DFT results

* Ni1 O6 Pt3 [Cmmm]: r²SCAN+U maximum magnetic moment on an individual atom 1.73 Bohr magnetons, magnetisation μ_0M 0.00 T, energy by which FM order is favored over the best competing order -4 meV per magnetic atom
* Al1 Be4 Ir1 [F-43m]: DFT-HSE06 smallest vertical energy difference, up to 5 eV, between the electron band and the next band near the conduction band edge in HSE06 2.84 eV
* SrMn(CO3)2 [P63/m]: r²SCAN+U ρ 3.57 g/cm^3, decomposition energy (negative if stable) 24 meV/atom
* Cu1 Li2 O4 P1 [Pmn2_1]: r²SCAN+U ρ 3.55 g/cm^3, decomposition energy (negative if stable) 16 meV/atom
* Li5 Na1 S6 Zn3 [P31m]: DFT-r2SCAN high-frequency relative permittivity 4.51, lowest optical phonon frequency ω_opt(Γ) 107 cm⁻¹, top of the phonon spectrum at Γ with the LO–TO correction applied 478 cm⁻¹, mean infrared-active phonon frequency 216 cm⁻¹
* Ba1 Hf1 S3 [P6_3/mmc]: DFT-r2SCAN ΔH_f -2.11 eV atom⁻¹
* B2 Ga1 Lu1 O6 [R-3]: r²SCANh ΔH_f -2.86 eV atom⁻¹
* As4 Ge3 [P-43m]: DFT-r2SCAN average volume per atom 23.3 Å³ per atom
* Al3 B16 Dy4 Mg1 [Pmm2]: DFT-r2SCAN ΔH_f -0.54 eV atom⁻¹
* α-Na2MoO4: DFT-r2SCAN highest zone-centre vibrational wavenumber excluding the longitudinal-optical (LO) shift 910 cm⁻¹, dominant Raman peak position (700–1400 cm⁻¹ window) 910 cm⁻¹, scattering efficiency S of the strongest band at Raman shifts from 700 to 1400 cm⁻¹ 105.3 10⁻⁹ per cm and steradian, area of the dominant Raman band in the 700–1400 cm⁻¹ window normalised to the whole-spectrum area 41 %, Raman efficiency summed over all non-longitudinal modes between 700 and 1400 cm⁻¹ 140.4 10⁻⁹ per cm and steradian; vs measured: highest zone-centre phonon 888 cm⁻¹ (cubic spinel, powder, 300 K, Raman spectroscopy)
* PbGeTeSe [R3m]: HSE06 with spin-orbit coupling linear spin-splitting coefficient at the conduction band minimum (HSE06) 2.16 eV Å, HSE06-calculated overall uniaxial share of spin polarisation at the conduction band edge 57 %, E_g^dir − E_g (HSE06+SOC) 0.08 eV, overall uniaxial spin fraction at the valence band maximum in HSE06 50 %, ΔE_valley (VBM, HSE06) 0.000 meV, HSE06 Rashba fraction of the CBM spin texture 94 %
* C3 Ga1 In1 Ti4 Zr1(0001) surface [R3m]: DFT-r2SCAN surface energy γ 1.79 J m⁻²